cubic BiRhZr (space group F-43m, no. 216), biaxial ε∥ = +2%, (001) plane by TASK => computed VBM–CBM gap 1.09 eV
orthorhombic AgCNS (space group Pnnm, no. 58), biaxial ε∥ = -3%, (001) plane by TM (remark: doubtful: it relaxed to a cell whose proportions differ from the given one's by over 8%) => computed VBM–CBM gap 2.49 eV [measured: AgCNS (C2/c): band gap 3.4 eV (powder, nanostructure, diffuse reflectance)]